Formula, Symmetry, System, Theory, Remark, Result, experiment
Ga3AsSb2, I-4m2, -1.2% uniaxial strain along [001], PBEsol, doubtful: the differences between the cells may be largely numerical noise or rounding, wavenumber of the lowest-lying optical phonon at the Brillouin zone centre (negative if imaginary) 51.52 cm-1, -
TiMo, No. 65, -, PBE, -, wavenumber of the lowest-lying optical phonon at the Brillouin zone centre (negative if imaginary) 169.0 cm-1, -
MgCd₂O₃, No. 164, -1% biaxial strain in the (0001) plane, PBE, -, wavenumber of the lowest-lying optical phonon at the Brillouin zone centre (negative if imaginary) 88.51 cm-1, -
rock-salt TiN, Fm-3m, -1% biaxial strain in the (001) plane, GFN1-xTB (tight binding), -, wavenumber of the lowest-lying optical phonon at the Brillouin zone centre (negative if imaginary) 263.2 cm-1, -
MgHf₂Zr, No. 25, -, SevenNet-0 (machine-learned potential), -, wavenumber of the lowest-lying optical phonon at the Brillouin zone centre (negative if imaginary) 21.23 cm-1, -
AlH3, R-3c, +1% uniaxial strain along [0001], PBE, -, wavenumber of the lowest-lying optical phonon at the Brillouin zone centre (negative if imaginary) 306.5 cm-1, -
wurtzite zinc telluride, -, +2.4% biaxial strain in the (0001) plane, PBE, -, wavenumber of the lowest-lying optical phonon at the Brillouin zone centre (negative if imaginary) 34.97 cm-1, -
Pb2ZrTiO6, Amm2, -, PBE, -, wavenumber of the lowest-lying optical phonon at the Brillouin zone centre (negative if imaginary) 45.16 cm-1; mean electronic dielectric constant ε∞ 6.141; n∞ (orientational average) 2.478, "PbZr0.5Ti0.5O3 (alloy, P4mm): refractive index = 2.54 (film, ellipsometry at 633 nm); PbZr0.5Ti0.5O3 (perovskite, P4mm): electronic permittivity = 5.64 (film, spectroscopic ellipsometry)"